{"compound": "GeSe3Sn3Te", "space_group": "Immm", "method": "r2SCAN meta-GGA", "computed electronic band gap [eV]": 0.00}
{"compound": "1T-SiTe2", "system": "uniaxial ε_[1-100] = +2.4%, ε_⊥ = 0", "method": "HISS", "computed electronic band gap [eV]": 0.00}
{"compound": "intermetallic Ru3Ir3Co", "space_group": "Cm", "system": "spiral magnetic structure, 120° turn angle", "method": "r2SCAN meta-GGA", "computed electronic band gap [eV]": 0.00}
{"compound": "C20H16Br4InS8Se8", "space_group": "P-1", "method": "sX-LDA", "computed electronic band gap [eV]": 0.00}
{"compound": "AsCo4O4P3", "space_group": "Cm", "method": "Hartree-Fock", "computed electronic band gap [eV]": 8.55}
{"compound": "Cd6HgS3Se4", "space_group": "R3m", "method": "vdW-DF", "computed electronic band gap [eV]": 0.00}
{"compound": "CdSnO3", "space_group": "R-3c", "system": "+2% biaxial strain in the (0001) plane, other dimensions held", "method": "TASK", "computed electronic band gap [eV]": 1.99, "observed": "unstrained CdSnO3 (Pnma): band gap 3.0 eV (powder)"}
{"compound": "Cd7S7SeZn", "space_group": "R3m", "method": "r2SCAN meta-GGA", "computed electronic band gap [eV]": 1.52}